Calculated properties

r2SCAN meta-GGA predicts that the (221) surface of cubic Ir3Os (#221) has a γ_surf of 2.97 J/m².
r2SCAN meta-GGA gives orthorhombic CoMn2B2 (#65) a modulus of rigidity of 163 GPa and a Young's modulus of 391 GPa.
r²SCAN+DMFT at 600 K with a fixed double counting gives tetragonal Ti4CrN5 (#87) (double counting: fixed, bands: r2scan, kelvin: 600) (remark: with mostly assumed scattering) a κ_e(600 K) from paramagnetic DMFT of 19.3 W m-1 K-1.
r²SCAN with the gap of HSE06, with independent particles predicts that orthorhombic Sc2MgO4 (#64) has an extinction coefficient k of the film at 193 nm of 0.20 and a refractive index n of the film at 193 nm of 2.69.
r²SCANh predicts that BaSrAuN (Cmcm) has a theoretical minimum direct energy gap of 0.46 eV, a density ρ of 7.09 g/cm3 and a formation energy ΔE_cp relative to the most competing phases of -5 meV atom⁻¹.
r2SCAN meta-GGA gives triclinic strontium pyroniobate (Sr2Nb2O7) (#2) an optical permittivity ε_opt of 3.74, a frequency of the softest optical mode at the Brillouin-zone center of 49 cm-1 and a highest zone-centre vibrational frequency including the LO shift of 849 cm-1.
HSE06 hybrid DFT predicts that orthorhombic SnRhLiO4 (#74) has a theoretical bandgap of 3.43 eV.
r²SCAN+rVV10 gives tetragonal SnBeAg2Te4 (#121) a modulus of rigidity of 16 GPa and a Young's modulus of 43 GPa.
r2SCAN meta-GGA gives monoclinic Mo2MnS4 (#12) an E_f of -0.91 eV atom⁻¹.
r²SCAN+rVV10 predicts that Nd4ZnTe3 (Pm-3m) (remark: 4f moments left out) has a net spin moment of 0.00 Bohr magnetons per atom.
r²SCAN+rVV10 predicts that the (321) surface of cubic Au4MgSc3 (#229) has a γ_surf of 1.46 J/m².
r²SCAN+rVV10 gives monoclinic Ag3SbTe4 (#12) an E_f of -0.07 eV atom⁻¹.
r²SCAN+rVV10 gives orthorhombic CuY2Se (#63) a K_0 of 80 GPa.
HSE06 hybrid DFT predicts that orthorhombic Tb2TeS2 (#71) has a 300 K lattice thermal conductivity (LTC) along a from the Peierls–Boltzmann equation using HSE06 of 4.45 W m-1 K-1, a lattice contribution to the thermal conductivity along b at room temperature (Boltzmann transport, HSE06 hybrid functional) of 4.15 W m-1 K-1, a lattice thermal conductivity along the c axis at room temperature (BTE, HSE06) of 2.19 W m-1 K-1, a Λ at κ_cum/κ_L = 0.5 (HSE06 phonon BTE, 300 K) of 16.9 nm, a κ_L,avg (300 K, isotopically pure, BTE, HSE06) of 3.63 W m-1 K-1 and a fractional four-phonon scattering rate Γ_4/Γ_tot of heat-carrying phonons at room temperature from the HSE06 Boltzmann transport equation (BTE) of 27.4 %.
TASK gives orthorhombic Nb3AlO9 (#26) a theoretical smallest vertical gap minus fundamental gap at the TASK level of 0.00 eV.
r2SCAN meta-GGA predicts that cubic TiCa6O8 (#225) has a max. principal κ_L (300 K, BTE, r2SCAN) of 7.97 W m-1 K-1.
r2SCAN meta-GGA gives the (21-30) surface of hexagonal Mn6Si2B (#189) a γ_surf of 2.07 J/m².
r2SCAN meta-GGA predicts that the (2-1-16) surface of rhombohedral LuAlB2O6 (#148) has a γ_surf of 1.16 J/m².
r2SCAN meta-GGA predicts that orthorhombic USr3N4 (#42) has a max. principal κ_L (300 K, BTE, r2SCAN) of 6.51 W m-1 K-1.
r2SCAN meta-GGA predicts that Pr2CuSi (P21/m) has a density ρ of 6.22 g/cm3 and a formation energy ΔE_cp relative to the most competing phases of 32 meV atom⁻¹.
HSE06 hybrid DFT predicts that orthorhombic SnCaBa (#62) has a highest zone-centre vibrational wavenumber from HSE06, excluding the LO shift of 172 cm-1, a HSE06 integrated intensity of the strongest infrared band of 138 km/mol per formula unit, a volume-normalised total infrared band strength at the HSE06 level of 6.44 km/mol per Å³ and a strongest IR line intensity normalized to the sum of all IR intensities, calculated with HSE06 of 19 %.
r2SCAN meta-GGA gives orthorhombic Ni2Sc2Ge3 (#63) an E_f of -0.72 eV atom⁻¹.
r²SCAN+rVV10 gives cubic SnPtMgLi (#216) a density ρ of 8.67 g/cm3, a formation energy ΔE_cp relative to the most competing phases of -47 meV atom⁻¹, a cohesive energy of the solid of 3.96 eV atom⁻¹ and a Fermi-level density of states of 0.26 per eV per atom.
r2SCAN meta-GGA gives orthorhombic Al2GeO5 (#63) a density ρ of 4.35 g/cm3, a formation energy ΔE_cp relative to the most competing phases of 58 meV atom⁻¹ and a cohesive energy of the solid of 5.86 eV atom⁻¹.
optB86b-vdW predicts that tetragonal W7Ta (#123) has a net spin moment of 0.00 Bohr magnetons per atom.
r2SCAN meta-GGA gives orthorhombic PdCuSbS3 (#19) a mean atomic volume of 20.1 Å³/atom.
r²SCAN+U gives triclinic V4O7F5 (#1) a net spin moment of 0.00 Bohr magnetons per atom.
BSE on r²SCAN gives Ba3P4 (Fdd2) a X-ray linear dichroism (XLD) at the phosphorus K edge of 0.23 Mb and a BSE depth of the lowest-energy P K-edge XAS peak below the CBM of -0.3 eV.
r2SCAN meta-GGA predicts that the (210) surface of warwickite MgScO4B has an ionization potential (IP) of 6.47 eV.
vdW-DF3-opt2 gives trigonal NbTeSe (#156) an E_f of -0.64 eV atom⁻¹.
HSE06 hybrid DFT predicts that KNd2NbO6 (C2/m) (remark: 4f levels left out) has a theoretical minimum direct energy gap of 5.26 eV.
r²SCAN+rVV10 gives 2H-molybdenum(IV) telluride (#194) a theoretical bandgap of 0.87 eV. Measurements on it find a band gap of 0.88 eV (2H, 300 K, infrared measurement at ambient conditions).